| Formula | Symmetry | System | Theory | Remark | Result | observed |
|---|---|---|---|---|---|---|
| VCrCSi | R3m | Ta substituting for V, 14.3% Ta | PBEsol | - | density of states within about 0.4 eV of the Fermi level 0.800 states/eV per atom; net spin moment of the cell 0.066 μB; largest spin moment on one atom 0.021 μB | - |
| C3 Hf2 W2 | R-3m | neutral C vacancy defect (Vac_C) (next to 3 Hf and 3 W), calculated in a cell of 28 atoms | r2SCAN | - | density of states within about 0.4 eV of the Fermi level 0.483 states/eV per atom | - |
| Ge2 Sn1 Te3 | Cm | (010) facet, 8.6 Å thick film | TPSS | doubtful: it includes the strain energy of another functional's geometry | surface energy 0.22 J/m2 | - |
| orthorhombic ZnCl2 | - | (100) facet, 6.4 Å thick film | TPSS | - | calculated band gap 4.76 eV | - |
| Be3ZnO4 | Amm2 | (110) surface, 5.1 Å film | PBE | - | ionization energy 6.49 eV | - |
| Mo1 Si6 W2 | C2/m | - | SevenNet-l3i5 (machine-learned potential) | - | formation energy -0.41 eV/atom | - |
| Li1 Nb1 S3 | R3c | - | PBE | - | lattice constant a 6.319 Å; lattice constant c 17.02 Å; density 3.319 g/cm³; mean distance to the nearest neighbour 2.362 Å; shortest distance between two atoms 2.315 Å | - |
| BaAg2TiS4 | I222 | - | HSE06 | - | calculated smallest direct gap 1.256 eV | - |
| R8 Ge | - | - | PBEsol | - | volume 20.6 Å³/atom | Ge (Fd-3m): volume = 22.64 Å³/atom (298 K, diffraction) |
| Th2SbN2 | I4/mmm | neutral Sb vacancy, under -2% of biaxial strain in the (001) plane, 25-atom cell, from the pure elements | SevenNet-0 (machine-learned potential) | - | formation energy -0.05 eV | - |
| cubic Ca2Ge | - | neutral Ca interstitial (Ca_i), calculated in a cell of 48 atoms | r²SCAN+D3(BJ) | doubtful: the moment doesn't fit the electron count, so bands are partly filled on this k-mesh | net spin moment of the cell 1.25 μB; largest spin moment on one atom 0.025 μB | - |
| Bi3 Se4 | R-3m | nanosheet, thickness of 2 layers | LDA | - | density of states within about 0.2 eV of the Fermi level 0.373 states/eV per atom | - |